First-principles data

[CHGNet 0.3.0 (machine-learned potential)] Ti6CN5 [P2/m, monoclinic]: volume per atom = 9.7 A^3/atom
[PBE+D3] bromargyrite (AgBr): volume per atom = 23.7 A^3/atom [measured: volume = 24.04 Å³/atom (diffraction)]
[r2SCAN meta-GGA] defect chalcopyrite Ga2CdSe4, +3% (001) biaxial strain: volume per atom = 26.7 A^3/atom [measured: unstrained Ga2CdSe4 (I-4): volume = 25.28 Å³/atom (diffraction)]
[GFN1-xTB (tight binding)] 8H-SiC [P63mc, hexagonal], uniaxial strain ε = -0.75% along [11-20]: volume per atom = 11.2 A^3/atom [measured: unstrained SiC (8-layer polytype, P63mc): volume = 10.34 Å³/atom (diffraction)]
[GGA-PBEsol] Cu2Se [Pn-3m, cubic]: volume per atom = 22.7 A^3/atom [measured: Cu2Se (F-43m): volume = 16.60 Å³/atom (diffraction)]
[DFT-LDA] zinc-blende ZnSe [F-43m]: volume per atom = 21.4 A^3/atom [measured: volume = 22.55 Å³/atom (diffraction)]
[GFN1-xTB (tight binding)] cubic GaAs, uniaxial strain ε = +3% along [110]: volume per atom = 24.4 A^3/atom [measured: unstrained GaAs (F-43m): volume = 22.59 Å³/atom (diffraction)]
[GGA-PBEsol] MoAl2O6 [P-31m, trigonal]: volume per atom = 9.3 A^3/atom
[GGA-PBE] W2CrCN2 [Amm2, orthorhombic], uniaxial strain ε = -1% along [100]: volume per atom = 9.6 A^3/atom
[GGA-PBEsol] Pt3ZnO6 [Cmmm], +1.5% uniaxial strain along [100]: volume per atom = 11.2 A^3/atom
[PET-OMAD-S (machine-learned potential)] TaGe [F-43m]: volume per atom = 24.1 A^3/atom
[MACE-MPA-0 (machine-learned potential)] Cr4Mo4CN7 [P3m1, trigonal]: volume per atom = 9.2 A^3/atom
[SevenNet-l3i5 (machine-learned potential)] ordered Ge0.25Si0.75O2 [P3m1, trigonal]: volume per atom = 18.2 A^3/atom
[PBE+U] Na2La2Mn3O10 [I4/mmm]: volume per atom = 12.0 A^3/atom
[GGA-PBEsol] Ni3Pt2CoSi6 [P4mm, tetragonal], +1% (001) biaxial strain: volume per atom = 12.6 A^3/atom
[PBE+D3(BJ)] hexagonal In2ZnS4 [P63mc, hexagonal]: volume per atom = 22.7 A^3/atom [measured: volume = 22.63 Å³/atom (diffraction)]
[GGA-PBE] Zn4Cd4STe7 [Cm, monoclinic], -2% (100) biaxial strain: volume per atom = 30.8 A^3/atom
[GFN1-xTB (tight binding)] AlGaIn4N6 [Cm, monoclinic], uniaxial strain ε = +2% along [001]: volume per atom = 15.7 A^3/atom
[GGA-PBEsol] CrNbSe4 [Cmmm]: volume per atom = 21.4 A^3/atom
[GGA-PBEsol] rock salt NbC [Fm-3m, cubic]: volume per atom = 11.0 A^3/atom [measured: volume = 11.16 Å³/atom (diffraction)]
[GGA-PBE] Sn2InHfBa [Cmmm, orthorhombic]: volume per atom = 30.5 A^3/atom
[PET-OMat-S (machine-learned potential)] Na2Cd3Te4 [P-43m]: volume per atom = 35.6 A^3/atom
[GFN1-xTB (tight binding)] TiO2-II, uniaxial strain ε = -1% along [001]: volume per atom = 9.1 A^3/atom [measured: unstrained TiO2 (P42/mnm): volume = 10.39 Å³/atom (300 K, diffraction)]
[PET-OMat-S (machine-learned potential)] ordered CuS0.5Se0.5 [P3m1, trigonal]: volume per atom = 18.6 A^3/atom